DFT results

LaPd2Sb2 (P4/nmm), Pb substituting for Sb (4-fold site), 25% Pb by LDA → average DOS within approximately ±0.4 eV of the Fermi level 0.467 states/eV per atom
C2MoTi (#166), neutral C vacancy defect, calculated in a cell of 28 atoms by PBE → average DOS within approximately ±0.4 eV of the Fermi level 0.382 states/eV per atom
LaO6Sc2Y (#8), (010) surface plane, 5.1-Å-thick slab by LDA → valence band maximum below the vacuum level 4.51 eV
BiSbSe3 (#160), two-dimensional crystal, 1L by LDA → calculated band-gap energy 0.62 eV
OZn, (10-10) surface plane, 5.6-Å-thick slab by PBEsol → valence band maximum below the vacuum level 5.88 eV [experiment: ionisation energy = 8 eV ((10-10) face)]
InLaPt (#189), (10-10) surface plane, 13.4-Å-thick slab by r2SCAN+SOC (remark: doubtful: it includes the strain energy of another functional's geometry) → specific surface energy 1.18 J m⁻²
Al6S7 (P21/m) by PET-OMat-S (machine-learned potential) → volume per atom 18.6 Å^3/atom
SeTeW, neutral Se-on-Te antisite in a sheet, calculated in a cell of 36 atoms by r2SCAN (remark: doubtful) → valence band maximum below the vacuum level 5.00 eV
zinc-blende SZn, neutral S vacancy defect, sulfur-rich, 32 atoms/cell by r2SCAN (remark: doubtful: it includes the strain energy of another functional's geometry) → defect formation enthalpy ΔHf 4.09 eV
3R-S2W (#160), two-dimensional crystal, 1L by SevenNet-l3i5 (machine-learned potential) (remark: doubtful: it includes the strain energy of another functional's geometry) → formation enthalpy -0.84 eV per atom
In2NP (#115), substitutional Ge on the P site, 1 out of 8 by PW91 (remark: doubtful) → total magnetic moment per cell 0.185 μB, maximum local spin moment 0.051 μB
Al5InN6 (#6) by LDA (remark: doubtful: it includes the strain energy of another functional's geometry) → formation enthalpy -1.37 eV per atom
monoclinic Ga2Se3, substitutional Ge on the Ga site (site 1 of 2), 8.33% Ge substitution by LDA (remark: doubtful) → total magnetic moment per cell 0.000 μB, maximum local spin moment 0.000 μB
Cr2NP3W2 (#156) by PBE → average DOS within approximately ±0.4 eV of the Fermi level 0.699 states/eV per atom, spin polarisation near the Fermi level 3.66 %, maximum local spin moment 1.865 μB
ordered Hf0.5Ti0.5O2 (#18), substitutional vanadium on the Ti site, 1 out of 4 by PBE → lattice parameter a 4.728 Å, b-axis length 5.128 Å, c 5.664 Å, mean dopant-site bond length (CN = 6) 1.978 Å, change in average atomic volume -0.038 %
Mo2S3Se (P21/m) by PBE+D3(BJ) → calculated lowest direct bandgap 1.283 eV
BaO4SrTi (#107), (100) surface plane, 3.9-Å-thick slab by rigid-ion Morse (force field) → specific surface energy 1.02 J m⁻²
BrLiO4, two-dimensional crystal by HSE06 → valence band maximum below the vacuum level 9.69 eV
Cu4Ni, (001)-cut slab, ~11 Å slab cut parallel to {311} of the cubic parent structure, with Ag occupying the outermost Cu sites by BLYP → WF 3.77 eV
CdHgBe2S4 (P3m1), (11-20) surface, 5.6 Å film by PBEsol → calculated lowest direct bandgap 2.078 eV
Fe4CoPtNi2 (P4/mmm), B substituting for Ni (next to 8 Fe and 4 Pt), 1 in 8 by PBEsol → average DOS within approximately ±0.4 eV of the Fermi level 0.909 states/eV per atom, spin polarisation near the Fermi level -18.75 %, total magnetic moment per cell 51.67 μB, maximum local spin moment 2.592 μB
Cs2MnTe2 (#15), substitutional Ag on the Mn site, 1 out of 6 by PBEsol → calculated largest eigenvalue gap in the neighborhood of the Fermi level 1.670 eV, calculated electronic gap between occupied and empty levels 0.000 eV
HfTiN2 (P4/mmm), (110) surface, 8.8 Å film by PBEsol → WF 2.38 eV
La2O6ScY (#8), (010) surface plane, 7.5-Å-thick slab by optB88-vdW → E_vac − E_CBM 0.92 eV